Computed values

NaSrZn2GaSi [Fmmm]; Meep, on r²SCAN; WGP extinction ratio at 248 nm 19.8 dB; wire grid polarizer transmission (248 nm) 44 %
Y4Sb3S [R-3m]; r²SCAN+rVV10, from the Fermi surface; mean plasma frequency 3.01 eV
tetrarooseveltite (bismuth orthoarsenate); r²SCAN+rVV10 with the gap of HSE06, with independent particles; k_film(365 nm) 0.00; n (film, λ = 365 nm) 2.35
Pd4Au3 [R-3m]; r2SCAN (remark: the magnetic order is undecided); net magnetization 0.19 μB per atom
BaSn5 [P6/mmm]; anisotropic Eliashberg theory in PBEsol; critical temperature within the anisotropic Migdal–Eliashberg formalism 3.2 K [measured: superconducting temperature 4.4 K (roughly, by magnetisation and heat capacity, on a single crystal)]
NbTe4 [P4/mcc]; r²SCAN+rVV10; shear elastic modulus 25 GPa; Young's modulus (Y) 63 GPa
zirconium disulphide [P-3m1]; strained cells' stresses (r²SCAN+rVV10); P-wave modulus M as provided to AMSET 72 GPa
Sr2VO(PO4)2 [Cc]; r²SCAN+U (remark: without scattering by spins); r2SCAN+U phonon thermal conductivity in the a direction at 300 K from Boltzmann transport theory 2.15 W m-1 K-1; b-axis κL at 300 K from the phonon BTE with r2SCAN+U 1.70 W m-1 K-1; lattice thermal conductivity along the c axis at 300 K (BTE, r2SCAN+U) 2.09 W m-1 K-1; lattice thermal conductivity along the most conductive direction at 300 K (BTE, r2SCAN+U) 2.21 W m-1 K-1; average lattice thermal conductivity of the isotopically pure crystal at 300 K (BTE, r2SCAN+U) 1.92 W m-1 K-1